Computed values

YAlWO6 [P312, #149] was studied in PBEsol, where its enthalpy of formation equals -2.9 eV per atom.
Within PBEsol, AgPF6 [Fm-3m, #225] (remark: without LO-TO splitting) is found to have a highest Γ-point phonon frequency of 779 cm-1.
Within r2SCAN, Ta3ZrW2 [P4/mmm, #123] (+3% uniaxial strain along [001], other dimensions held) is found to have a wavenumber of the lowest-lying optical phonon at the Brillouin zone centre (negative if imaginary) of 55.60 cm-1.
Within r2SCAN+rVV10, ordered SnSSe0.5Te0.5 [P3m1, #156] is found to have a DOS near EF (about ±0.2 eV) of 0.210 states/eV per atom.
Within r2SCAN, SrZrF6 [Fm-3m, #225] (remark: doubtful) is found to have an electron band mass of 3.52 mₑ.
Within rVV10, Cu2TeI5Br [P1] is found to have an electron band mass of 0.36 mₑ.
ScAu4Sn [P6/mmm] (on the lattice of YAu4Sn) was studied in HSEsol (remark: doubtful: the k-mesh, or the interpolation on it, may be too coarse), where its DOS near EF (about ±0.2 eV) equals 0.350 states/eV per atom.
Within r2SCAN+rVV10, Ba3Bi2Se6 [R-3m] is found to have an enthalpy of formation of -1.4 eV per atom.
Within r2SCAN+D3(BJ)-ATM, RbCa2TaO5 [Immm, #71] (remark: doubtful: it includes the strain energy of another functional's geometry) is found to have an enthalpy of formation of -3.1 eV per atom.
H2ScBr5 [P1, #1] was studied in MGGAC (remark: doubtful), where its hole effective mass (harmonic mean over directions) equals 2.404 mₑ.
LuNi4Au [F-43m, #216] was studied in HSE06, where its enthalpy of formation equals -0.3 eV per atom.
TaS2 [R-3m] (-2.4% uniaxial strain along [1-100]) was studied in rVV10 (remark: without LO-TO splitting), where its highest Γ-point phonon frequency equals 363 cm-1. Experimentally, unstrained TaS2 (2H, P63/mmc) has a highest zone-centre phonon of 404 cm⁻¹ (single crystal, 300 K, Raman spectroscopy).
Within HSE06, TiNbMoCu [F-43m] (+0.5% biaxial strain in the (001) plane) is found to have a theoretical band gap of 0.0 eV.
Within r2SCAN0, Na2La2SeS3 [Cm] is found to have a theoretical band gap of 4.2 eV.
ordered In0.5Ga0.25Al0.25N [P3m1, #156] was studied in M06-SX, where its theoretical band gap equals 1.8 eV.
Within PBEsol, Cd2Zn4S3Se3 [P3m1, #156] is found to have a cell volume per atom of 22 A^3/atom.
ZrNbTiN3 [P6322, #182] was studied in r2SCAN, where its intrinsic resistivity at 300 K equals 54 micro-ohm cm.
Within LDA, Sr2IrH5 [I4mm, #107] (+1.2% uniaxial strain along [001]) (remark: without LO-TO splitting) is found to have a highest Γ-point phonon frequency of 1975 cm-1.
Within HSE06, LaScPt2Zn [I-4m2, #119] (-3% biaxial strain in the (001) plane) is found to have a wavenumber of the lowest-lying optical phonon at the Brillouin zone centre (negative if imaginary) of 76.39 cm-1.
Within r2SCAN, CaRuNiO6 [P312] is found to have a cell volume per atom of 12 A^3/atom.
Within WC, Mg2HfTiN4 [P2/m] (remark: doubtful) is found to have an electron band mass of 0.39 mₑ.
Within revTPSS, beta-NiAl is found to have a DOS near EF (about ±0.2 eV) of 0.413 states/eV per atom and an avg. Fermi velocity vF of 6.995 10⁵ m/s.
Within HISS, δ-WN (+0.75% shear strain between [0001] and [1-100]) is found to have a wavenumber of the lowest-lying optical phonon at the Brillouin zone centre (negative if imaginary) of 498.7 cm-1.
Within r2SCAN, Sc3Co6ZnIn2 [C2/m, #12] is found to have an enthalpy of formation of -0.1 eV per atom.
Ga2Br4ICl [Cm] was studied in rVV10, where its theoretical Eg^dir equals 1.723 eV.
ordered In0.25Ga0.75As [Amm2, #38] was studied in GFN1-xTB (tight binding), where its cell volume per atom equals 24 A^3/atom.
PdPtIn2 [Fm-3m, #225] was studied in PBEsol (remark: without LO-TO splitting), where its highest Γ-point phonon frequency equals 148 cm-1.
Within HSE06, ordered VNbMo0.5W0.5P3 [R3, #146] is found to have a cell volume per atom of 14 A^3/atom.
HgNi [Pm-3m, #221] (-2.25% biaxial strain in the (001) plane) was studied in PBEsol+DMFT, where its largest paramagnetic-state d-shell local moment at long times equals 0.101 Bohr magnetons, its max. d-shell μ_inst equals 0.926 Bohr magnetons and its quasiparticle mass enhancement 1/Z equals 1.541.
ZrPd2Zn [P63/mmc, #194] was studied in PBEsol, where its DOS near EF (about ±0.2 eV) equals 0.537 states/eV per atom, its G_VRH equals 48.43 GPa, its VRH Young's modulus equals 131.9 GPa, its C11 equals 230.0 GPa, its C12 equals 134.4 GPa and its C13 equals 110.4 GPa.
ScPdSi [P-62m] was studied in MACE-MPA-0 (machine-learned potential), where its wavenumber of the lowest-lying optical phonon at the Brillouin zone centre (negative if imaginary) equals 98.07 cm-1.
Within PBEsol, ordered Cd0.5Hg0.5Te [I-42d, #122] is found to have a wavenumber of the lowest-lying optical phonon at the Brillouin zone centre (negative if imaginary) of 24.36 cm-1 and a lattice thermal conductivity in the c direction at room temperature of 1.686 W/(m K).